Within MS1, AuAg₃Se₂ [R3̄m, #166] is found to have a calculated smallest direct gap of 1.590 eV. When AuAg3Se2 (I4132) is measured, the band gap is 0.9 eV (powder, diffuse reflectance). In6PSb5 [C222] was studied in HSE06, where its calculated band gap equals 0.34 eV. Within MACE-MPA-0 (machine-learned potential), Si₆SnC₂Ge₃ [Fmm2, #42] is found to have a formation energy of 0.32 eV/atom. Within PBEsol, Ag₂ZnSiTe₄ [I4̄2m, #121] is found to have a formation energy of -0.10 eV/atom. Within PBEsol, TaNbAsSb [Imm2] is found to have a density of states within about 0.4 eV of the Fermi level of 0.316 states/eV per atom and a highest zone-centre vibration of the computed cell of 269.6 cm⁻¹. Within r²SCAN, PbCo₂LaSi [I4mm, #107] is found to have a density of 8.653 g/cm³, a mean distance to the nearest neighbour of 2.484 Å, a lattice constant a of 4.076 Å, a lattice constant c of 11.37 Å and a mean distance from the Pb site to its 4 nearest neighbours of 2.603 Å. Zn₄Mg₃S₅Se₂ [R3m, #160] was studied in PET-OMAD-S (machine-learned potential), where its elastic constant C44 equals 16.21 GPa, its Poisson's ratio (Hill average) equals 0.340, its longitudinal speed of sound in a polycrystal equals 5.039 km/s, its transverse speed of sound in a polycrystal equals 2.480 km/s and its elastic Debye temperature equals 298.3 K. TiSi₃C₄ [Pmm2, #25] (+1% biaxial (001) strain at constant perpendicular cell length) was studied in PBEsol, where its energy relative to the unstrained cell equals 3.127 meV/atom and its mean in-plane stress, positive in tension equals 4.481 GPa. Within PBEsol, AlLi₂NaF₆ [R3̄, #148] is found to have a calculated smallest direct gap of 7.687 eV. Within EAM (force field), Al₂AgZr [P4/mmm, #123] is found to have a shear modulus (Hill average) of 8.88 GPa, a Young's modulus (Hill average) of 25.67 GPa, an elastic constant C11 of 78.91 GPa, an elastic constant C12 of 77.17 GPa, an elastic constant C13 of 75.89 GPa and an elastic constant C33 of 84.03 GPa. PbRaLi₂Se₄ [I4̄2m, #121] (constrained to the Li₂RaGeSe₄ lattice) was studied in r²SCAN+SOC, where its calculated smallest direct gap equals 1.077 eV. ZrNbAl4 [P6/mmm] was studied in mBEEF, where its formation energy equals -0.34 eV/atom. CdNaCsSe₂ [I4̄m2, #119] was studied in HSE06, where its calculated band gap equals 2.24 eV. Within GFN1-xTB (tight binding), GaAl2P3 [I-4m2] is found to have a volume of 21.8 Å³/atom. Within HISS, TaZnAl2 [I-4m2] is found to have a volume of 15.5 Å³/atom. Al₇InAs₅Sb₃ [R3m, #160] was studied in PBE0+SOC, where its volume equals 25.9 Å³/atom.